Calculated properties

| formula | symmetry | method | atomic volume [Å³/atom] | expt. |
|---|---|---|---|---|
| Ti6CuGa2 | P-62m, no. 189 | PET-MAD-S 1.6 (machine-learned potential) | 16.1 | - |
| Be2SnGeP4 | I-4, no. 82 | DFT (r2SCAN) | 18.7 | - |
| VCr2C2 | Cmc21, no. 36 | DFT (r2SCAN) | 9.2 | VCr2C2 (Cmcm): volume = 9.27 Å³/atom (diffraction) |
| La3BiIn4O12 | Pm, no. 6 | DFT (PBEsol) | 13.9 | - |